{"formula": "S", "sg": "P3121", "xc": "HSE06+D3(BJ)", "calculated E_g^dir [eV]": 3.180}
{"formula": "Ge1 O4 Si1", "sg": "P21", "xc": "hybrid DFT (HSE06)", "calculated E_g^dir [eV]": 5.739}
{"formula": "S5 Te3 W4", "sg": "Pm", "case": "at 2 gigapascals", "xc": "DFT (LDA)", "calculated E_g^dir [eV]": 0.599}
{"formula": "rhombohedral Al4C3", "sg": "R-3m", "case": "+3.6% (11-20) biaxial strain", "xc": "DFT-PBE", "calculated E_g^dir [eV]": 1.628}
{"formula": "2H-PbI2", "case": "-2.4% (0001) biaxial strain", "xc": "GW (G₀W₀@PBE)", "calculated E_g^dir [eV]": 3.045, "measured": "unstrained PbI2 (P-3m1): band gap 2.55 eV (a direct gap, at about 4 K, from the exciton series)"}
{"formula": "AgCuHgI4", "sg": "P222", "case": "+2% biaxial strain in the (001) plane, other dimensions held", "xc": "DFT-PBE", "calculated E_g^dir [eV]": 0.583}
{"formula": "La2Mn2O3Se2", "sg": "I4/mmm", "case": "-3% uniaxial strain along [100], other dimensions held", "xc": "DFT (r2SCAN)", "calculated E_g^dir [eV]": 1.390}
{"formula": "Na2MgGeO4", "sg": "C2/m", "case": "+3% biaxial strain in the (001) plane", "xc": "PBE0@PBE", "calculated E_g^dir [eV]": 4.987}
{"formula": "Pb1 Se2 Zn1", "sg": "R3m", "case": "constrained to the PbCdSe2 lattice", "xc": "DFT (LDA)", "calculated E_g^dir [eV]": 0.842}
{"formula": "1T-SnSe2", "case": "+1.5% strain applied along the [11-20] axis", "xc": "PBE+D3(BJ)", "calculated E_g^dir [eV]": 0.656, "measured": "unstrained SnSe2 (P-3m1): smallest direct gap 1.62 eV (optical measurement)"}
{"formula": "Ge2 Hf1 O6 Ti1", "sg": "Pmm2", "xc": "hybrid DFT (HSE06)", "calculated E_g^dir [eV]": 3.325}
{"formula": "O6 Sr2 Ti1 Zr1", "sg": "Amm2", "xc": "DFT (r2SCAN)", "calculated E_g^dir [eV]": 3.655}
{"formula": "Al1 B2 Ga2 N5", "sg": "Imm2", "xc": "HSE06@PBE", "calculated E_g^dir [eV]": 4.183}
{"formula": "BaSrTi2O6", "sg": "P4mm", "xc": "hybrid DFT (HSE06)", "calculated E_g^dir [eV]": 3.856, "measured": "BaSrTi2O6 (alloy, Pm-3m): smallest direct gap 3.96 eV (film, optical transmittance)"}
{"formula": "Al1 Bi2 O6 Sc1", "sg": "P4/mmm", "xc": "hybrid DFT (HSE06)", "calculated E_g^dir [eV]": 2.172}
{"formula": "Hf1 O4 Zr1", "sg": "P-4m2", "case": "+0.5% (001) biaxial strain", "xc": "GW (G₀W₀@LDA)", "calculated E_g^dir [eV]": 6.128}
{"formula": "Au1 Cl6 Rb2 Y1", "sg": "Fm-3m", "xc": "DFT-PBE", "calculated E_g^dir [eV]": 2.484}
{"formula": "Ga1 Te1", "case": "isolated sheet, constrained to the GaSe lattice", "xc": "DFT-PBEsol", "calculated E_g^dir [eV]": 2.223}
{"formula": "MgZnW2O8", "sg": "P2", "case": "-0.5% uniaxial strain along [001]", "xc": "DFT-PBE", "calculated E_g^dir [eV]": 3.180}
{"formula": "F5 Li2 O1 Sb1", "sg": "P31", "case": "+1.6% (0001) biaxial strain", "xc": "mBJ", "calculated E_g^dir [eV]": 4.669}
{"formula": "In1 O3 Sc1", "sg": "P63/mmc", "xc": "GW (G₀W₀@PBEsol)", "calculated E_g^dir [eV]": 3.357}
{"formula": "Al1 Bi1 O3", "sg": "R3m", "case": "-3% (0001) biaxial strain", "xc": "GLLB-SC", "calculated E_g^dir [eV]": 5.007}
{"formula": "Mg4 S1 Se3", "sg": "Pm", "xc": "PBE+D3(BJ)", "calculated E_g^dir [eV]": 2.826}
{"formula": "Si2 Sn1", "sg": "I-4m2", "case": "(110) in-plane biaxial strain of +1.6%, no out-of-plane cell relaxation", "xc": "mBJ", "calculated E_g^dir [eV]": 0.887}
{"formula": "ferroelectric LiNbO3", "case": "+2.4% strain applied along the [11-20] axis", "xc": "DFT-PBE", "calculated E_g^dir [eV]": 3.445, "measured": "unstrained LiNbO3 (R3c): smallest direct gap 4.12 eV (optical absorption)"}
{"formula": "Cs2CaH2Cl2", "sg": "P4/mmm", "case": "on the lattice of Rb2CaH2Cl2", "xc": "PBE+D3(BJ)", "calculated E_g^dir [eV]": 3.923}
{"formula": "InGa3N4", "sg": "P3m1", "xc": "WC", "calculated E_g^dir [eV]": 0.671, "measured": "In0.25Ga0.75N (alloy, wurtzite, P63mc): band gap 2.71 eV (film, spectroscopic ellipsometry)"}
{"formula": "Ga2 Ge1 O7 Si1", "sg": "Cm", "case": "constrained to the In2GeSiO7 lattice", "xc": "HSE06@PBE", "calculated E_g^dir [eV]": 3.400}
{"formula": "SnSi3O8", "sg": "Cmmm", "xc": "HSEsol", "calculated E_g^dir [eV]": 5.303}
{"formula": "SiCO4", "sg": "P21", "case": "+2.4% biaxial strain in the (010) plane, other dimensions held", "xc": "DFT-PBE", "calculated E_g^dir [eV]": 6.257}
{"formula": "Ag1 Nb1 S3", "sg": "R3c", "case": "+2.4% strain applied along the [1-100] axis", "xc": "HSE06@PBE", "calculated E_g^dir [eV]": 1.027}
{"formula": "SnZn5S6", "sg": "P3m1", "xc": "PBE+D3", "calculated E_g^dir [eV]": 0.893}